{"formula": "ordered In₀.₅Ga₀.₅N", "sg": "P3m1", "case": "neutral antisite gallium on the indium sublattice (GaIn), 36 atoms per supercell", "xc": "HSE06@PBE", "computed largest E_g near the Fermi energy [eV]": 1.433, "computed energy of the lowest unoccupied state relative to the highest occupied state [eV]": 1.433, "observed": "In0.5Ga0.5N (alloy, wurtzite, P63mc): band gap 1.75 eV (film, 295 K, optical absorption)"}
{"formula": "Ga₂AlN₃", "sg": "I-4m2", "case": "phosphorus incorporated on the nitrogen sublattice (PN) (next to 4 Ga), 1 in every 15 substituted", "xc": "HSE06@PBE", "computed largest E_g near the Fermi energy [eV]": 3.324, "computed energy of the lowest unoccupied state relative to the highest occupied state [eV]": 3.324, "observed": "Ga2AlN3 (alloy, P63mc): band gap 4.09 eV (film, photoluminescence peak)"}
{"formula": "ordered GaSe₀.₅S₀.₅", "sg": "P-6m2", "xc": "optB86b-vdW", "computed largest E_g near the Fermi energy [eV]": 0.934, "computed energy of the lowest unoccupied state relative to the highest occupied state [eV]": 0.934}
{"formula": "ordered Ga₀.₅Al₀.₅N", "sg": "P3m1", "case": "sulfur incorporated on the nitrogen sublattice (SN) (next to 1 Al and 3 Ga), -2% (0001) epitaxial strain, dopant fraction 1/18", "xc": "mBJ", "computed largest E_g near the Fermi energy [eV]": 3.608, "computed energy of the lowest unoccupied state relative to the highest occupied state [eV]": 0.000}
{"formula": "ordered Hf₀.₇₅Zr₀.₂₅O₂", "sg": "P-42m", "case": "neutral hafnium vacancy (VHf) (site 2 of 2), 24 atoms per supercell", "xc": "GGA-PBEsol", "computed largest E_g near the Fermi energy [eV]": 3.159, "computed energy of the lowest unoccupied state relative to the highest occupied state [eV]": 0.170}
{"formula": "γ-HMnO₂", "sg": "P2₁/c", "case": "nitrogen incorporated on the oxygen sublattice (NO) (3-fold site), 1 in every 16 substituted", "xc": "HSEsol", "computed largest E_g near the Fermi energy [eV]": 1.943, "computed energy of the lowest unoccupied state relative to the highest occupied state [eV]": 1.943, "total spin magnetic moment of the cell [μ_B]": 1, "maximum site-projected spin moment [μ_B]": 3.303}
{"formula": "rutile-type ZrO₂", "case": "lanthanum incorporated on the zirconium sublattice (LaZr), 1 in every 8 substituted", "xc": "GGA-PBEsol", "computed largest E_g near the Fermi energy [eV]": 3.602, "computed energy of the lowest unoccupied state relative to the highest occupied state [eV]": 0.000, "observed": "undoped ZrO2 (P21/c): band gap 5.5 eV"}
{"formula": "AlN", "case": "neutral interstitial lithium (Liᵢ), 48 atoms per supercell", "xc": "r²SCAN", "computed largest E_g near the Fermi energy [eV]": 4.832, "computed energy of the lowest unoccupied state relative to the highest occupied state [eV]": 0.000, "observed": "undoped AlN (wurtzite, P63mc): band gap 6.0 eV (300 K)"}